{"formula": "Ge7Sn", "sg": "P3m1", "case": "+2% equibiaxial strain in (0001)", "xc": "DFT (LDA)", "volume [Å³/atom]": 24}
{"formula": "Nb3AlC2", "sg": "P6_3/mmc", "xc": "PET-OMAD-S (machine-learned potential)", "formation energy [eV/atom]": -0.6}
{"formula": "Ta2Si2CGe3", "sg": "Cmm2", "xc": "PET-MAD-S 1.6 (machine-learned potential)", "volume [Å³/atom]": 17}
{"formula": "BaSrGa4Te8", "sg": "C2", "case": "+0.75% uniaxial strain along [001]", "xc": "PET-OMat-S (machine-learned potential)", "volume [Å³/atom]": 35}
{"formula": "fergusonite YNbO4", "sg": "C2/c", "case": "uniaxial strain ∥ [100]: -1.6%", "xc": "DFT (PBEsol)", "longest distance from O to its first shell of neighbours [Å]": 1.940, "mean transverse strain [%]": 0.544}
{"formula": "InBSb2", "sg": "P-4m2", "case": "+2% biaxial strain in the (001) plane", "xc": "PET-OMAD-S (machine-learned potential)", "remark": "without LO-TO splitting", "highest zone-center phonon frequency [cm-1]": 477}
{"formula": "Tl2Te5", "sg": "I4/m", "xc": "DFT (PBEsol)", "elastic constant C44 [GPa]": 6.12, "longitudinal speed of sound in a polycrystal [km/s]": 2.125}
{"formula": "VAl", "sg": "P4/mmm", "xc": "SevenNet-l3i5 (machine-learned potential)", "remark": "without LO-TO splitting", "highest zone-center phonon frequency [cm-1]": 307}
{"formula": "Fe5Mn4Pt", "sg": "P4/mmm", "xc": "PET-OMat-S (machine-learned potential)", "remark": "without LO-TO splitting", "highest zone-center phonon frequency [cm-1]": 265}
{"formula": "TiPtSe4", "sg": "P2/m", "xc": "PBE+D3(BJ)", "remark": "doubtful", "density of states within about 0.2 eV of the Fermi level [states/eV per atom]": 0.270}
{"formula": "Si2GeSn", "sg": "P-4m2", "case": "-0.5% equibiaxial strain in (110)", "xc": "DFT (r2SCAN)", "remark": "without LO-TO splitting", "highest zone-center phonon frequency [cm-1]": 385}
{"formula": "HfSiO4", "sg": "F-43m", "case": "+2% equibiaxial strain in (111)", "xc": "DFT (PBE)", "energy relative to the unstrained cell [meV/atom]": 7.395, "mean in-plane stress, positive in tension [GPa]": 2.678}
{"formula": "ZrTiIr4", "sg": "F-43m", "xc": "revPBE", "calculated band gap [eV]": 0.0}
{"formula": "Sn4Ge4SeTe7", "sg": "Cm", "xc": "DFT (r2SCAN)", "calculated band gap [eV]": 0.4}
{"formula": "W2Mo2S7Se", "sg": "Pm", "xc": "HSEsol", "calculated smallest direct gap [eV]": 1.850}
{"formula": "TaN", "sg": "P63/mmc", "case": "on the lattice of TcN", "xc": "WC", "density of states within about 0.2 eV of the Fermi level [states/eV per atom]": 0.238, "mean Fermi velocity [10⁵ m/s]": 5.179}
{"formula": "Ga3AlN4", "sg": "P-43m", "xc": "PBE0@PBE", "calculated band gap [eV]": 4.3, "experiment": "Al0.25Ga0.75N (alloy): optical gap 4.2 eV (film, nanostructure, 10 K, approximate absorption edge, waveguide layer in GaN quantum dot heterostructure, photoluminescence excitation)"}
{"formula": "Mg3ZnO4", "sg": "Pm-3m", "case": "uniaxial strain ∥ [110]: +0.5%", "xc": "DFT (PBE)", "density [g/cm³]": 4.294, "mean distance to the nearest neighbour [Å]": 2.132, "shortest distance from Zn to its first shell of neighbours [Å]": 2.132, "longest distance from Zn to its first shell of neighbours [Å]": 2.141, "mean transverse strain [%]": -0.110}
{"formula": "TaV2MoO6", "sg": "R3", "xc": "CHGNet 0.3.0 (machine-learned potential)", "remark": "doubtful: it relaxed to a cell whose proportions differ from the given one's by over 8%", "shear modulus (Hill average) [GPa]": 28.83, "Young's modulus (Hill average) [GPa]": 79.03, "elastic constant C11 [GPa]": 141.9, "elastic constant C12 [GPa]": 92.03, "elastic constant C13 [GPa]": 81.36, "elastic constant C33 [GPa]": 127.7}
{"formula": "Hf2ZrCN2", "sg": "Imm2", "xc": "PET-OMAD-S (machine-learned potential)", "lowest optical phonon at the zone centre (negative if imaginary) [cm⁻¹]": 134.9}
{"formula": "CoC2N2S2", "case": "sheet, +1% biaxial strain in its plane", "xc": "DFT (LDA)", "largest spin moment on one atom [μB]": 0.711, "energy relative to the unstrained cell [meV/atom]": 1.282, "mean in-plane stress, positive in tension [N/m]": 0.921}
{"formula": "Li2SnWO6", "sg": "P4/m", "case": "at 2.5 gigapascals", "xc": "hybrid DFT (HSE06)", "calculated smallest direct gap [eV]": 3.773}
{"formula": "GeSiO4", "sg": "C2221", "case": "+1% uniaxial strain along [001]", "xc": "DFT (PBE)", "lattice constant a [Å]": 7.175, "lattice constant b [Å]": 7.184, "lattice constant c [Å]": 7.184, "density [g/cm³]": 2.955, "mean distance to the nearest neighbour [Å]": 1.656, "shortest distance from Si to its first shell of neighbours [Å]": 1.635}
{"formula": "CdZnSn2O6", "sg": "R3", "case": "+1% biaxial strain in the (0001) plane, other dimensions held", "xc": "SevenNet-0 (machine-learned potential)", "energy relative to the unstrained cell [meV/atom]": 2.820, "mean in-plane stress, positive in tension [GPa]": 3.477}
{"formula": "Fe14CoNi", "sg": "Cmmm", "case": "-1.5% biaxial strain in the (001) plane", "xc": "DFT (PBE)", "net magnetic moment [μB/atom]": 2.3}
{"formula": "ZrNbCN", "sg": "P4/mmm", "xc": "DFT (PBEsol)", "lattice constant a [Å]": 3.205, "lattice constant c [Å]": 4.477, "density [g/cm³]": 7.590, "mean distance to the nearest neighbour [Å]": 2.238}
{"formula": "Ga3Al2P3As2", "sg": "Imm2", "xc": "DFT (r2SCAN)", "formation energy [eV/atom]": -0.6}
{"formula": "zinc-blende CdSe", "sg": "F-43m", "case": "at 4 GPa", "xc": "DFT (r2SCAN)", "volume [Å³/atom]": 27, "experiment": "CdSe (P63mc) at ambient pressure: volume 28.05 Å³/atom (diffraction)"}
{"formula": "Ru4SiGe", "sg": "P-6m2", "xc": "optB86b-vdW", "remark": "doubtful: it includes the strain energy of another functional's geometry", "formation energy [eV/atom]": 0.0}
{"formula": "Pb2FeNbO6", "sg": "Pmm2", "case": "AFM stacking of FM (100) layers", "xc": "HSEsol", "calculated band gap [eV]": 2.9, "experiment": "PbFe0.5Nb0.5O3 (perovskite, Cm): band gap 2.55 eV (powder, UV-Vis spectroscopy)"}
{"formula": "AgInSTe", "sg": "I2_12_12_1", "xc": "DFT (PBEsol)", "remark": "doubtful: the gap is so narrow that the bands may be crossed or inverted", "calculated band gap [eV]": 0.1}
{"formula": "B20 FeSi", "case": "uniaxial strain ∥ [111]: +1.6%", "xc": "HSE03", "remark": "doubtful: the step to a band edge, which was taken from another method's bands, may not hold here", "calculated band gap [eV]": 1.1, "experiment": "unstrained FeSi (B20 cubic chiral, P213): band gap 0.06 eV (single crystal, electrical resistivity)"}